Simulation summary

crystal  space group  functional  remark  result  experiment
Ni2In-type MnNiGe  -  r²SCAN  -  maximum local moment m_max 3.73 μB; magnetization 0.00 T; spin polarization ratio at the Fermi energy (absolute value) 0.0 %; lowest energy among non-FM spin configurations, referenced to FM -17.5 meV per magnetic atom  -
VW₂CrB₆  Amm2, no. 38  r²SCAN  -  maximum local moment m_max 1.99 μB; magnetization 0.00 T; spin polarization ratio at the Fermi energy (absolute value) 0.0 %; lowest energy among non-FM spin configurations, referenced to FM -7 meV per magnetic atom  -
VCrBeB₂  P4₂/mnm, no. 136  r²SCAN  -  maximum local moment m_max 1.49 μB; magnetization 0.63 T; spin polarization ratio at the Fermi energy (absolute value) 33 %; lowest energy among non-FM spin configurations, referenced to FM 48 meV per magnetic atom  -
CrVO₃F  P1, no. 1  r²SCAN+U  -  maximum local moment m_max 2.39 μB; magnetization 0.76 T; lowest energy among non-FM spin configurations, referenced to FM 13 meV per magnetic atom  -
KMn₄AsS₃  Cmcm, no. 63  r²SCAN  -  maximum local moment m_max 3.89 μB; magnetization 0.00 T; lowest energy among non-FM spin configurations, referenced to FM -493 meV per magnetic atom  -
Sr₂CuPdO₄  P2₁/m, no. 11  r²SCAN  -  maximum local moment m_max 0.51 μB; magnetization 0.00 T; lowest energy among non-FM spin configurations, referenced to FM -101 meV per magnetic atom  -
Co₃GeSi₂  Pnma, no. 62  r²SCAN  -  maximum local moment m_max 0.82 μB; magnetization 0.00 T; spin polarization ratio at the Fermi energy (absolute value) 0.0 %; lowest energy among non-FM spin configurations, referenced to FM -34 meV per magnetic atom  -
Ta4W3BH  Amm2  r²SCAN  -  maximum local moment m_max 0.05 μB; magnetization 0.03 T; spin polarization ratio at the Fermi energy (absolute value) 5 %  -
Rb₂CoPdF₆  P4/mmm, no. 123  r²SCAN+U  -  maximum local moment m_max 2.59 μB; lowest energy among non-FM spin configurations, referenced to FM -174 meV per magnetic atom  -
Co₂ScTaN₄  P3̄m1, no. 164  r²SCAN+rVV10  -  maximum local moment m_max 2.01 μB; magnetization 0.00 T; spin polarization ratio at the Fermi energy (absolute value) 0.0 %; lowest energy among non-FM spin configurations, referenced to FM -82 meV per magnetic atom  -
KIrTaO₆  Imm2, no. 44  r²SCAN+rVV10  -  maximum local moment m_max 0.98 μB; magnetization 0.00 T; lowest energy among non-FM spin configurations, referenced to FM -32 meV per magnetic atom  -
Sc₃Co₂Al₄  P6̄, no. 174  r²SCAN  -  maximum local moment m_max 0.92 μB; magnetization 0.05 T; spin polarization ratio at the Fermi energy (absolute value) 9 %; lowest energy among non-FM spin configurations, referenced to FM -17 meV per magnetic atom  -
Rb2MnGeCl6  Fm-3m  r²SCAN+U  -  maximum local moment m_max 4.46 μB; magnetization 0.00 T; lowest energy among non-FM spin configurations, referenced to FM -7 meV per magnetic atom  -
defect chalcopyrite manganese gallium selenide  -  PBE  -  maximum local moment m_max 4.13 μB; magnetization 0.00 T; lowest energy among non-FM spin configurations, referenced to FM -9 meV per magnetic atom  ordered moment 4.8 μB (for Mn, neutron powder diffraction at 4.2 and 3 K)
FeGe₃O₈  P2/m, no. 10  r²SCAN+U  -  maximum local moment m_max 3.34 μB; magnetization 0.00 T; lowest energy among non-FM spin configurations, referenced to FM -100.3 meV per magnetic atom  -
Nd₃MnAlS₇  P6₃, no. 173  r²SCAN  4f moments left out  maximum local moment m_max 4.22 μB; magnetization 0.00 T; lowest energy among non-FM spin configurations, referenced to FM -91 meV per magnetic atom  -